Calculated properties

Within PBEsol, orthorhombic NiMnSSe in Pmc2₁ is found to have a volume of 17 Å³/atom.
Within GW (G₀W₀@PBE), tetragonal PtH₄ in I4₁md ((001) biaxial strain, ε∥ = +2%, ε⊥ = 0) is found to have a theoretical smallest direct gap of 4.096 eV.
Within PBE, monoclinic AlInO₃ in Cm (remark: doubtful) is found to have a hole mass (harmonic mean over directions) of 2.788 m_e.
Within PBEsol, orthorhombic ZnAgPt₂ in Pmmm ((100) biaxial strain, ε∥ = +2%, ε⊥ = 0) is found to have a lowest optical phonon at the zone centre (negative if imaginary) of 67.61 cm⁻¹.
tetragonal ordered HgS₀.₅Te₀.₅ in P4̄m2 was studied in LDA (remark: without LO-TO splitting), where its highest zone-center phonon frequency equals 224 cm-1.
cubic BAl₃As₄ in P4̄3m was studied in PBE (remark: doubtful: it includes the strain energy of another functional's geometry), where its energy relative to the Amm2 order equals -23.67 meV/atom.
B27 titanium monosilicide was studied in MS2, where its density of states within about 0.4 eV of the Fermi level equals 0.367 states/eV per atom.
orthorhombic Ga₃Mn₂Ca in Cmcm was studied in PBE, where its lattice constant a equals 10.03 Å, its lattice constant b equals 8.125 Å and its lattice constant c equals 5.364 Å.
Within PBE+D3(BJ), InP (indium(III) phosphide) (uniaxially strained by -3% along [110]) (remark: without LO-TO splitting) is found to have a highest zone-center phonon frequency of 305 cm-1. When unstrained InP (zinc blende (B3), F-43m) is measured, the highest zone-centre phonon is 306.9 cm⁻¹ (confocal micro-Raman).
Within HSE06@PBE, trigonal ordered Ga₀.₆₂₅Al₀.₃₇₅Se in P3m1 (+2.25% shear, axes [11̄00] and [0001]) is found to have a theoretical band gap of 1.6 eV.
monoclinic BiCu₂SbS₄ in P2₁/m (under uniaxial strain of +2.4% in the [010] direction, other dimensions fixed) was studied in PBE, where its energy relative to the unstrained cell equals 3.059 meV/atom and its uniaxial stress, positive in tension equals 2.011 GPa.
Within LDA, cubic BiCsO₃ in Pm3̄m (uniaxially strained by -1.6% along [001]) is found to have an energy relative to the unstrained cell of 2.794 meV/atom and a uniaxial stress, positive in tension of -3.421 GPa.
Within PBEsol, MgAl2O4 spinel in Fd-3m (at 10 GPa) is found to have a theoretical smallest direct gap of 5.686 eV.
Within PET-OMat-S (machine-learned potential), trigonal MoHfN₂ in P3̄m1 is found to have an elastic constant C44 of 191.2 GPa, a Poisson's ratio (Hill average) of 0.262, a longitudinal speed of sound in a polycrystal of 6.496 km/s, a transverse speed of sound in a polycrystal of 3.690 km/s and an elastic Debye temperature of 548.5 K.
tetragonal HgKRbO₂ in I4mm (uniaxially strained by -2.4% along [001]) was studied in MS2, where its theoretical smallest direct gap equals 2.522 eV.
Within r²SCAN, monoclinic ordered GeS₀.₅Te₀.₅ in Cm ((001) biaxial strain, ε = +1%) (remark: doubtful) is found to have a lattice constant a of 7.781 Å.
orthorhombic Ag₂Co₂As in Cccm was studied in PBE, where its net magnetic moment equals 0.0 μB/atom.
chalcopyrite magnesium germanium arsenide (in the unit cell of MgSiAs₂) was studied in MACE-MPA-0 (machine-learned potential), where its shear modulus (Hill average) equals 17.42 GPa, its Young's modulus (Hill average) equals 48.27 GPa, its elastic constant C11 equals 100.6 GPa, its elastic constant C12 equals 74.13 GPa, its elastic constant C13 equals 66.08 GPa and its elastic constant C33 equals 64.99 GPa.
Within HSE06@PBE, 1T-SnSe2 in P-3m1 is found to have a theoretical smallest direct gap of 1.459 eV. When SnSe2 (P-3m1) is measured, the smallest direct gap is 1.62 eV (optical measurement).
rhombohedral LaKAsCl in R3m was studied in PET-OMAD-S (machine-learned potential) (remark: without LO-TO splitting), where its highest zone-center phonon frequency equals 174 cm-1.
Within PBEsol, trigonal ordered Ga₀.₆₂₅Al₀.₃₇₅N in P3m1 is found to have a hole mass (harmonic mean over directions) of 0.629 m_e.
Within GFN1-xTB (tight binding), cubic ordered Sn₀.₆₂₅Ge₀.₃₇₅ in P4̄3m ((001) biaxial strain, ε = +2.4%) is found to have an energy relative to the unstrained cell of 6.895 meV/atom and a mean in-plane stress, positive in tension of 1.521 GPa.
monoclinic ordered Sn₀.₅Si₀.₅O₂ in P2 was studied in LDA, where its mean electron effective mass equals 0.51 m_e.
hexagonal IrMn₃ in P6₃/mmc (under uniaxial strain of +4.5% in the [11̄00] direction, other dimensions fixed) was studied in PBE, where its density of states within about 0.2 eV of the Fermi level equals 1.133 states/eV per atom, its energy relative to the unstrained cell equals 31.13 meV/atom and its uniaxial stress, positive in tension equals 18.27 GPa.